First-principles data

Rb2CsTeH in P4/mmm / DFT (LDA) / ΔE_f -0.7 eV/atom
CdI2-type SiS2, at 1.5 GPa / r²SCAN+D3(BJ) / atomic volume 17 A^3/atom [experimental value: SiS2 (I-42d) at ambient pressure: volume 21.34 Å³/atom (diffraction)]
ScTi5W2Zn4 in I4/mmm, tetragonal / DFT-PBEsol / D(E) averaged from about 0.4 eV below to about 0.4 eV above E_F 0.916 states/eV per atom / spin polarisation of the electronic states near the Fermi level -0.98 % / Voigt–Reuss–Hill shear modulus 57.67 GPa / E_VRH 150.7 GPa / frequency of the highest optical mode at Γ in the computed cell 277.0 cm^-1 / largest single-site spin moment (m_max) 0.312 μB
SrCa2P2 in P-3m1, trigonal / DFT-r2SCAN / hole effective mass m_h* harmonically averaged over directions 0.787 m_e
Ba2GeO4 in Ama2, orthorhombic, on the lattice of Sr2GeO4 / DFT (LDA) / calculated bandgap 3.9 eV
Mg7Se3Te4 in R3m, rhombohedral / DFT-r2SCAN / atomic volume 30 A^3/atom
Ir, -0.8% uniaxial strain along [110] / DFT-PBEsol / electron-phonon coupling constant λ 0.388 / electron MFP at 300 K 9.439 nm [experimental value: unstrained Ir (Fm-3m): electron–phonon coupling constant 0.34 (by McMillan's formula, inverted McMillan formula from Tc and the Debye temperature)]
Nb3Pt2 in I4/mmm / r²SCAN+rVV10 / atomic volume 16 A^3/atom